When neutral antisite Ga on the In sublattice (site 1 of 2) in In<sub>2</sub>AlGaS<sub>6</sub> (#146) (30-atom supercell) is calculated with DFT-PBEsol, the calculated widest gap near the Fermi level is 0.527 eV and the calculated gap between filled and empty levels is 0.527 eV. When undoped SiO2 (P42/mnm) is measured, the optical gap is 8.75 eV (single crystal, 290 K, optical absorption threshold). When P substituting for O in stishovite (SiO2) (P42/mnm) (1 in 16) is calculated with DFT (r2SCAN), the calculated widest gap near the Fermi level is 1.689 eV and the calculated gap between filled and empty levels is 1.689 eV. We ran DFT (r2SCAN) on the neutral Hg vacancy (site 1 of 2) in MgCd<sub>2</sub>Hg<sub>3</sub>S<sub>6</sub> (#8) (36-atom supercell) (remark: doubtful: the moment doesn't fit the electron count, so bands are partly filled on this k-mesh) and found that its calculated widest gap near the Fermi level is 0.965 eV and its calculated gap between filled and empty levels is 0.000 eV. As measured, Mo0.5W0.5Se2 (monolayer, P63/mmc) has an optical gap of 1.63 eV (monolayer, 12 K, photoluminescence). We ran hybrid DFT (HSE06) on WMoSe4 (P-6m2) (under +0.75% of biaxial strain in the (0001) plane) and found that its calculated widest gap near the Fermi level is 1.257 eV and its calculated gap between filled and empty levels is 1.257 eV.